r2SCAN+rVV10 run on CsPr2Ag3Te5 (space group Cmcm) finished: V/N = 32.2 Å3/atom; vs experiment: volume = 32.10 Å³/atom (293 K, diffraction)
r2SCAN meta-GGA run on VRh2Pt (space group Amm2) finished: V/N = 13.8 Å3/atom
r2SCAN meta-GGA run on MgCuIn4 (space group I4/mcm) finished: V/N = 22.1 Å3/atom
r2SCAN meta-GGA run on NiRhIr6 (space group P4/mmm) finished: V/N = 13.8 Å3/atom
r2SCAN meta-GGA run on Am2Ti2O7 (space group Cmc21) finished: V/N = 12.2 Å3/atom
r2SCAN meta-GGA run on CeMg2Ag4 (space group I4/mmm) finished: V/N = 20.6 Å3/atom
r2SCAN+U+rVV10 run on Mo(SO4)2 (space group P-1) finished: V/N = 12.9 Å3/atom
r2SCAN meta-GGA run on La2Ir4SnSb3 (space group P-4m2) finished: V/N = 21.7 Å3/atom
r2SCAN meta-GGA run on BaCaMg2Rh (space group P4/mmm) finished: V/N = 29.6 Å3/atom
r2SCAN+rVV10 run on Ni3FeSe8 (space group C2/m) finished: V/N = 18.4 Å3/atom
r2SCAN+rVV10 run on RaGa2GeSe6 (space group P1) finished: V/N = 27.0 Å3/atom
r2SCAN+rVV10 run on ordered K0.5Li0.5PuTe2 (space group Cmcm) finished: V/N = 33.5 Å3/atom
r2SCAN meta-GGA run on Ca2Pt4CuSi3 (space group P-4m2) finished: V/N = 17.4 Å3/atom
r2SCAN+rVV10 run on Y4BiSb2As (space group P2/m) finished: V/N = 28.6 Å3/atom
r2SCAN meta-GGA run on Au5Zn4Al (space group P4/mmm) finished: V/N = 15.7 Å3/atom
r2SCAN+rVV10 run on C11H12N4S2 (space group P-1) finished: V/N = 10.1 Å3/atom